Compound	Space group	Case	Method	Remark	Result	measured
Al3As2Sb	P3m1	-	r²SCAN	-	shear modulus (Hill average) 39.77 GPa; Young's modulus (Hill average) 99.32 GPa; elastic constant C11 124.1 GPa; elastic constant C12 37.56 GPa; elastic constant C13 32.62 GPa	-
Mg3CdZn2O6	P3m1	-	MACE-MPA-0 (machine-learned potential)	-	volume 12.9 Å³/atom	-
Nb2O5	#59	-	SevenNet-0+D3(BJ) (machine-learned potential)	-	volume 14.5 Å³/atom	Nb2O5 (C2/c): volume = 11.91 Å³/atom (diffraction)
IrNi7Si4	#164	-	WC	doubtful: it includes the strain energy of another functional's geometry	formation energy -0.53 eV/atom	-
monoclinic NiP2	-	-	PBEsol	-	volume 14.3 Å³/atom	volume = 14.50 Å³/atom (diffraction)
Ga4Al2N3P3	#156	ε_biax = +1% in the (0001) plane	PBEsol	-	energy relative to the unstrained cell 2.052 meV/atom; mean in-plane stress, positive in tension 2.266 GPa	-
In2Ga6Se5S3	#156	[11-20] axis strained uniaxially by +0.8%	HSE06@PBE	-	calculated band gap 1.41 eV	-
CuGaO2	R3m	+1% uniaxial strain along [1-100]	PBEsol	-	lattice constant a 3.266 Å; lattice constant c 15.57 Å; density 5.773 g/cm³; mean distance to the nearest neighbour 1.898 Å; shortest distance from Cu to its first shell of neighbours 1.944 Å; longest distance from Cu to its first shell of neighbours 1.958 Å	unstrained CuGaO2 (R-3m): density = 6.034 g/cm³ (X-ray)
LaPdGa2	#65	under 9 GPa	r²SCAN	-	volume 19.7 Å³/atom	-
HgZn3Se2Te2	#25	-	Stillinger-Weber (force field)	-	volume 26.8 Å³/atom	-
BaAg3Ga4	#123	-	RPBE	-	density of states within about 0.2 eV of the Fermi level 0.469 states/eV per atom	-
trigonal GeSb4Te7	-	ε_biax = +2% in the (0001) plane	rVV10	-	volume 33.7 Å³/atom	-
BaTiO3	Amm2	+2% uniaxial strain along [010]	AM05	-	calculated band gap 2.33 eV	unstrained BaTiO3 (tetragonal, P4mm): band gap = 3.3 eV
ZnAl6SiN8	Pm	-	MACE-MPA-0+D3(BJ) (machine-learned potential)	-	bulk modulus 189 GPa	-
GdYPt2Bi2	#160	-	WC	-	calculated band gap 0.00 eV	-
In6GaSbAs6	R3m	-	MACE-MPA-0 (machine-learned potential)	-	volume 29.7 Å³/atom	-
Cu6AlBi	#25	-	AM05	-	density of states within about 0.2 eV of the Fermi level 0.283 states/eV per atom	-
ZrTiO4	C2/m	+1.5% biaxial strain in the (010) plane, other dimensions held	HSE03	-	calculated smallest direct gap 4.844 eV	unstrained ZrTiO4 (alloy, Pbcn): band gap = 3.65 eV (diffuse reflectance at room temperature)
Mo	-	-	PBEsol	-	elastic constant C44 109.5 GPa	C44 = 109 GPa (bcc, single crystal)
ordered W0.4Mo0.6N	#187	[0001] axis strained uniaxially by +1.6%	r2SCAN+rVV10	doubtful	density of states at the Fermi level 0.594 states/eV per atom	-
Y2TaNbO8	#5	[100] axis strained uniaxially by +2.4%	PBEsol	-	lattice constant a 7.126 Å; lattice constant b 10.86 Å; lattice constant c 5.084 Å; density 6.593 g/cm³; mean distance to the nearest neighbour 1.959 Å; shortest distance from Nb to its first shell of neighbours 1.855 Å	-
Na3CaYSe4	#215	-	SevenNet-l3i5 (machine-learned potential)	-	bulk modulus 32 GPa	-
Fe5Co2PdNi2	#123	under 2 GPa	PBE	-	volume 12.0 Å³/atom	-
γ-Y2Si2O7	#14	ε_biax = -2.25% in the (001) plane	PBEsol	-	lattice constant a 4.602 Å; lattice constant b 10.57 Å; lattice constant c 5.708 Å; density 4.165 g/cm³; mean distance to the nearest neighbour 1.734 Å; shortest distance from O to its first shell of neighbours 1.622 Å	unstrained Y2Si2O7 (γ, P21/c): density = 4.04 g/cm³ (theoretical (X-ray) density)